DFT results

Calculations on NiO [P4₂/mmc] (+1% uniaxial strain along [100]) with LDA (VWN) yield a calculated band gap of 0.0 eV. Measurements on unstrained NiO (rocksalt (cubic), Fm-3m) find a band gap of 4.3 eV.
Calculations on PtAu [P4/mmm] (-0.5% biaxial strain in the (110) plane) with revPBE yield a DOS near E_F (about ±0.2 eV) of 0.836 states/eV per atom, a mean Fermi velocity ⟨v_F⟩ of 4.721 10⁵ m/s, an E_strained − E_unstrained of 0.378 meV per atom and an average in-plane normal stress (+ tensile, − compressive) of -0.508 GPa.
With PBEsol, we obtain for Co₃Pt₃PdZn [P4mm] a formation energy of -0.2 eV/atom.
With LDA, we obtain for Ta3SnS6 [P63/mcm] a DOS near E_F (about ±0.4 eV) of 0.255 states/eV per atom.
With PBEsol, we obtain for ordered AlP₀.₅As₀.₅ [P4̄m2] (P-4m2 order with 22% unlike pairs) a lattice parameter a of 3.944 Å, a cell length c of 16.72 Å, a mass per unit volume of 3.062 g/cm3 and an average distance from each atom to its closest neighbor of 2.410 Å.
With vdW-DF2, we obtain for B₄N₃P [Amm2] a calculated E_g (direct) of 1.377 eV.
Calculations on SiGeO4 [P21] (+3% biaxial strain in the (001) plane) with PBE yield an electron effective mass m* of 0.56 m_e.
With PBEsol, we obtain for Ba₂Fe₂OS₂F₂ [I4/mmm] a mean atomic volume of 17 Å^3/atom. In the lab, it shows a volume of 18.03 Å³/atom (diffraction).
Calculations on SnSi₂O₆ [C222] (+2% uniaxial strain along [010]) with LDA yield a mean atomic volume of 16 Å^3/atom.
Calculations on ordered Cd₀.₂₅Mg₀.₇₅S₀.₇₅Te₀.₂₅ [P3m1] with HSE06@PBE yield a calculated E_g (direct) of 1.745 eV.
With MACE-MPA-0 (machine-learned potential), we obtain for BaPd₂Bi₂ [P4/mmm] (remark: doubtful: it relaxed to a cell whose proportions differ from the given one's by over 8%) an elastic modulus C44 of 17.25 GPa, a Poisson's ratio (Voigt–Reuss–Hill average) of 0.292, an aggregate compressional wave velocity V_P of 2.497 km s⁻¹, a transverse elastic wave velocity in the polycrystal of 1.354 km s⁻¹ and a Debye temperature (elastic) of 147.1 K.
With PET-OMAD-S (machine-learned potential), we obtain for KYAu₁₀ [P6/mmm] an elastic modulus C44 of 23.87 GPa.
Calculations on tetragonal PbTiO3 [P4mm] with PBE (remark: doubtful: it relaxed to a cell whose proportions differ from the given one's by over 8%) yield a calculated E_g (direct) of 2.869 eV.
With revPBE+D3, we obtain for Zn₆S₃Te₂Se [P31m] a mean atomic volume of 23 Å^3/atom.
With PBE, we obtain for PbCdS₂ [R3̄m] (on the lattice of PbCdSe2) an elastic modulus C11 of 52.73 GPa, an elastic modulus C12 of 32.17 GPa, an elastic modulus C13 of 18.98 GPa, an elastic modulus C33 of 65.90 GPa and an elastic modulus C44 of 8.52 GPa.
Calculations on ordered GeS₀.₂₅Te₀.₇₅ [Pm] (+4.5% biaxial strain in the (010) plane, other dimensions held) with rev-vdW-DF2 (remark: doubtful) yield an electron effective mass m* of 0.52 m_e.